First-principles data

DFT (r2SCAN) run on Ge finished: longitudinal speed of sound = 5.26 km/s [expt.: longitudinal speed of sound = 5400 m/s, or 5.4 km/s (low frequency)]
vdW-DF3-opt2 run on rock-salt NbC [Fm-3m] finished: longitudinal speed of sound = 8.72 km/s, transverse speed of sound = 5.20 km/s, Debye temperature = 762 K [expt.: Debye temperature = 742 K (from elastic constants, per gram-atom of alloy)]
AM05 run on MgO finished: longitudinal speed of sound = 9.46 km/s, transverse speed of sound = 5.89 km/s, Debye temperature = 912 K [expt.: longitudinal speed of sound = 9.696 km/s (rock salt, 293 K, Hill average of single-crystal constants, resonance), transverse speed of sound = 6.046 km/s (rock salt, 298 K, Hill average from single-crystal constants, ultrasonic pulse), Debye temperature = 940 K]
DFT-PBE run on hexagonal In₂EuAs₂ [P6₃/mmc] finished: longitudinal speed of sound = 3.56 km/s, transverse speed of sound = 2.05 km/s, Debye temperature = 222 K
vdW-DF-cx run on 211 MAX phase AlTi₂C finished: longitudinal speed of sound = 8.61 km/s, transverse speed of sound = 5.39 km/s, Debye temperature = 739 K [expt.: longitudinal speed of sound = 8500 m/s (211 MAX phase), transverse speed of sound = 5400 m/s (211 MAX phase), Debye temperature = 732 K (211 MAX phase, from elastic constants)]
optB86b-vdW run on cubic Ga₄Mn [Im-3m] finished: longitudinal speed of sound = 5.30 km/s, transverse speed of sound = 3.21 km/s, Debye temperature = 408 K [expt.: Debye temperature = 389 K (cubic PtHg4 type, calorimetric, relaxation calorimetry)]
revPBE+D3 run on A15 IrV₃ finished: longitudinal speed of sound = 6.43 km/s, transverse speed of sound = 3.58 km/s, Debye temperature = 502 K [expt.: Debye temperature = 460 K (calorimetric, specific heat)]
optB86b-vdW run on orthorhombic Cu₃YBa₂O₇ [Pmmm] finished: longitudinal speed of sound = 5.66 km/s, transverse speed of sound = 3.07 km/s, Debye temperature = 428 K [expt.: longitudinal speed of sound = 4.2 km/s (ceramic, 300 K), transverse speed of sound = 2.6 km/s (ceramic, 300 K), Debye temperature = 383 K (calorimetric, from T^3 term at 6-12 K; oxygen-deficient, O7-δ)]
DFT (r2SCAN) run on CaWO4 [I41/a] finished: longitudinal speed of sound = 4.71 km/s, transverse speed of sound = 2.50 km/s, Debye temperature = 351 K [expt.: longitudinal speed of sound = 4.616 km/s (tetragonal, 293 K, Hill average of single-crystal elastic constants), transverse speed of sound = 2.472 km/s (tetragonal, 293 K, Hill average of measured adiabatic single-crystal elastic constants), Debye temperature = 348.1 K (tetragonal, 295 K, from elastic constants, Hill average of measured adiabatic single-crystal elastic constants)]
r2SCAN+D4 run on L12 Rh₃Zr finished: longitudinal speed of sound = 6.03 km/s, transverse speed of sound = 3.35 km/s, Debye temperature = 447 K [expt.: Debye temperature = 436 K (calorimetric)]
MS2 run on hexagonal Ni₅Pr [P6/mmm] finished: longitudinal speed of sound = 5.36 km/s, transverse speed of sound = 2.86 km/s, Debye temperature = 397 K [expt.: Debye temperature = 230 K (hexagonal)]
rVV10 run on CrB-type NbB [Cmcm] finished: longitudinal speed of sound = 8.41 km/s, transverse speed of sound = 5.18 km/s, Debye temperature = 749 K [expt.: Debye temperature = 566 K (0 K)]